PBE+D3(BJ) predicts that ZnGa2S4 in P-42m has a structural energy difference relative to the I-4 form of 5.89 meV per atom. PBE+D3(BJ) gives ZnSe in P4/nmm (+3% biaxial strain in the (001) plane) a length of lattice vector a of 4.195 Å, a lattice parameter c of 4.923 Å, a ρ_calc of 5.535 g cm⁻³, a mean distance to the closest neighbouring atom of 2.533 Å, a shortest Zn–neighbor distance in the first coordination shell of 2.533 Å and a longest center-to-vertex distance in the Zn coordination polyhedron of 2.533 Å. Measurements on unstrained ZnSe (F-43m) find a density of 5.263 g/cm³. SCAN predicts that WAs2 in I4/mmm has a calculated electronic band gap of 0.00 eV. WC predicts that a 2D form of InS has a calculated Eg (direct) of 1.675 eV. DFT-PBEsol predicts that SrEu in Cmmm has a longest center-to-vertex distance in the Sr coordination polyhedron of 3.883 Å. DFT-PBEsol predicts that ordered Si0.5Ge0.5 in P63/mmc (remark: without LO-TO splitting) has an ω_max(Γ) of 472 cm^-1. In experiments on Si0.5Ge0.5 (diamond-type random alloy, Fd-3m), the highest zone-centre phonon is 490 cm⁻¹ (film, 300 K, Raman scattering). GW (G₀W₀@PBE) gives AlNbO4 in P-4m2 a calculated Eg (direct) of 3.627 eV. DFT-PBEsol gives a 2D form of ordered W0.5Mo0.5Te2 (both in-plane lattice constants changed by -1%) (remark: without LO-TO splitting) an ω_max(Γ) of 289 cm^-1. MACE-MPA-0 (machine-learned potential) gives CaTi2SnO6 in P4/mmm a lowest optical-branch frequency at the BZ center (negative for an imaginary mode) of -177.7 cm^-1. DFT-PBE predicts that RuNi2Si6 in P-3m1 (sheared by +3% between the [11-20] and [1-100] axes) has a calculated electronic band gap of 0.00 eV. rev-vdW-DF2 gives BPS4 in I222 (+1.2% biaxial strain in the (001) plane) a lowest optical-branch frequency at the BZ center (negative for an imaginary mode) of 84.47 cm^-1. LDA (VWN) gives rock-salt CrN in Fm-3m (remark: not the ground state) a total magnetic moment per atom of 0.73 Bohr magnetons per atom. DFT-PBE predicts that TiSiO4 in P-421m (remark: without LO-TO splitting) has an ω_max(Γ) of 834 cm^-1. DFT-PBE predicts that ZrTaWN3 in P3m1 has a N(E) within ~0.2 eV of EF of 0.455 states/eV per atom. DFT (LDA) predicts that Co4NiSi10 in Immm has a N(E) within ~0.4 eV of EF of 0.296 states/eV per atom. MACE-MPA-0 (machine-learned potential) predicts that vacancy-ordered double perovskite Cs2PdI6 (uniaxial strain ∥ [110]: +1%) (remark: without LO-TO splitting) has an ω_max(Γ) of 183 cm^-1.